First-principles data

According to the static χ⁽²⁾, static, by perturbation theory, BaCa2Ti2H14 in I4/mmm has a largest static d for like polarisations of 0.00 pm/V and a powder-averaged static d of 0.00 pm/V. According to r²SCAN, Mg7Ge4 in P-43m has a net magnetic moment of 0.00 μB/atom. At the r2SCAN+rVV10 level, TlReO4 in Pnma shows a highest vibration at Γ, without the longitudinal shift of 996 cm⁻¹, a strongest Raman line between 700 and 1400 cm⁻¹ of 994 cm⁻¹, a scattering efficiency of the strongest Raman line between 700 and 1400 cm⁻¹ of 536.5 10⁻⁹ per cm and steradian, a scattering efficiency of all the Raman lines between 700 and 1400 cm⁻¹, longitudinal ones aside of 693.9 10⁻⁹ per cm and steradian and a share of the strongest Raman line between 700 and 1400 cm⁻¹ in the spectrum's area of 39 %. According to r2SCAN+rVV10, LaSiI in R-3m has a formation energy of -1.28 eV/atom. According to r²SCAN, NaBa3SbO6 in R-3c has a density of 5.94 g/cm³, an energy above competing phases of -104 meV/atom and a cohesive energy of 4.96 eV/atom. According to r²SCAN, LaNbO4 in P21 has a volume of 13.7 Å³/atom. When LaNbO4 (C2/c) is measured, the volume is 13.95 Å³/atom (diffraction). At the r²SCAN level, NaMgP in P4/nmm shows a density of 2.04 g/cm³, an energy above competing phases of -100 meV/atom and a cohesive energy of 2.82 eV/atom. At the r²SCAN level, BaTa2O3(AsO4)2 in R32 shows a density of 5.86 g/cm³, an energy above competing phases of -15 meV/atom and a cohesive energy of 5.89 eV/atom. According to r2SCAN+rVV10, Rb3HfSbS2 in Cm has a net magnetic moment of 0.00 μB/atom. At the r2SCAN+rVV10 level, KAlTe2 in C2/c shows a lowest optical vibration at Γ of -20 cm⁻¹ and a highest vibration at Γ, with the longitudinal shift of 357 cm⁻¹. At the r2SCAN+rVV10 level, Li2NiN in P6/mmm (remark: the magnetic order is undecided) shows a net magnetic moment of 0.02 μB/atom. According to HSE06, alpha-PdCl2 has a computed band gap of 2.33 eV.